First-principles data

formula & symmetry & system & functional & remark & result & experiment \\
\hline
Ba$_{4}$W$_{2}$SO$_{7}$ & #12 & - & PET-MAD-S 1.6 (machine-learned potential) & - & mean atomic volume 16.8 Å³/atom & - \\
Cd2LaRh & Cmcm & on the lattice of Mg2LaRh & PBEsol & - & DOS near E$_{F}$ (about ±0.2 eV) 0.571 states/eV per atom & - \\
2H-TaS$_{2}$ & - & +1% equibiaxial strain in (0001) & LDA & - & mean atomic volume 18.2 Å³/atom & unstrained TaS2 (P63/mmc): volume = 19.18 Å³/atom (diffraction) \\
LiGaSTe & #9 & - & PET-MAD-S 1.6 (machine-learned potential) & - & wavenumber of the lowest-lying optical phonon at the Brillouin zone centre (negative if imaginary) 68.15 cm-1 & - \\
CsLaSTe & #160 & -2.4% equibiaxial strain in (0001) & HSE06 & - & unit-cell parameter a 4.408 Å; length of lattice vector c 26.00 Å; calculated density 4.913 g/cc; mean nearest-neighbour distance 3.163 Å; d$_{min}$(La–first shell) 2.916 Å; maximum first-shell La–neighbour separation r$_{max}$ 3.204 Å & - \\
Ca2SnN2 & C2/m & - & PBEsol & - & average of the 3 shortest interatomic distances from the Sn site 2.213 Å & - \\
AsSb & #186 & - & vdW-DF3-opt1 & - & DOS near E$_{F}$ (about ±0.2 eV) 0.364 states/eV per atom; average electron speed at the Fermi level 4.099 10⁵ m/s & - \\
V$_{6}$Zn$_{2}$N & #123 & - & rSCAN & - & DOS near E$_{F}$ (about ±0.2 eV) 0.812 states/eV per atom & - \\
ZrZnPbAl & #47 & -2.4% equibiaxial strain in (001) & r²SCAN & - & maximum first-shell Pb–neighbour separation r$_{max}$ 3.080 Å; strain along the (001) plane normal 2.746 % & - \\
Ba2UCrO6 & Fm-3m & - & HSE06 & - & largest atomic spin magnetic moment 2.416 μ_B & - \\
Pt$_{2}$ZnGe$_{2}$ & #164 & 2 GPa & r²SCAN & - & mean atomic volume 16.6 Å³/atom & - \\
AgMnTiTe4 (silver manganese titanium telluride) & Imma, orthorhombic & - & r²SCAN & - & DOS near E$_{F}$ (about ±0.4 eV) 0.402 states/eV per atom; largest atomic spin magnetic moment 4.152 μ_B & - \\
KAlSe$_{2}$O$_{8}$ & #164 & 8 GPa & HSE06 & - & calculated band gap E$_{g}$ 5.43 eV & - \\
Ti$_{3}$RuZn$_{2}$ & #123 & - & r²SCAN & - & mean atomic volume 15.0 Å³/atom & - \\
In$_{3}$Al$_{2}$PSb$_{4}$ & #5 & +3% equibiaxial strain in (001) & PBEsol & - & strain energy E$_{s}$ 13.39 meV atom⁻¹; average in-plane stress (σ$_{xx}$ + σ$_{yy}$)/2 (tensile > 0) 2.475 GPa & - \\
MgMoN2 & P3m1 & P3m1 order with 25% unlike pairs & PET-OMAD-S (machine-learned potential) & - & formation enthalpy -0.66 eV atom⁻¹ & - \\
LaAu$_{4}$In$_{2}$ & #139 & - & HSE06 & - & formation enthalpy -0.56 eV atom⁻¹ & - \\
MoNi$_{2}$Cu & #139 & - & r²SCAN & - & calculated density 9.642 g/cc; mean nearest-neighbour distance 2.543 Å; unit-cell parameter a 3.693 Å; length of lattice vector c 6.991 Å; average of the 12 shortest interatomic distances from the Ni site 2.566 Å & - \\
Nb$_{5}$Mo$_{4}$Fe & #123 & - & SevenNet-l3i5 (machine-learned potential) & - & formation enthalpy -0.12 eV atom⁻¹ & - \\
AgAlSiTe2Se2 & P1 & - & r²SCANh & doubtful: it includes the strain energy of another functional's geometry & total energy minus that of the C2 configuration in which 100% of pairs are unlike 9.382 meV atom⁻¹ & - \\
SrPbHfNbO$_{6}$ & #129 & - & PBEsol+DMFT & - & largest lasting magnetic moment of any d shell in the paramagnetic regime 0.386 μ_B; highest instantaneous on-site magnetic moment of the d electrons 1.480 μ_B; mass enhancement factor 1.359 & - \\
In$_{6}$MoO$_{12}$ & #148 & - & r²SCAN+D3(BJ) & - & formation enthalpy -1.91 eV atom⁻¹ & - \\
SrSnCuSe$_{3}$ & #11 & - & LDA & doubtful: the average over energy may be far from the value at the Fermi level itself, and can even change the other way & DOS near E$_{F}$ (about ±0.4 eV) 0.457 states/eV per atom & - \\
Hg$_{5}$Se$_{4}$Te & #160 & - & SevenNet-0 (machine-learned potential) & - & G$_{Hill}$ 8.41 GPa; isotropic Young's modulus in the Voigt–Reuss–Hill (VRH) scheme 23.58 GPa; elastic constant C$_{11}$ 52.73 GPa; elastic constant C$_{12}$ 33.73 GPa; elastic constant C$_{13}$ 31.77 GPa; elastic constant C$_{33}$ 57.63 GPa & - \\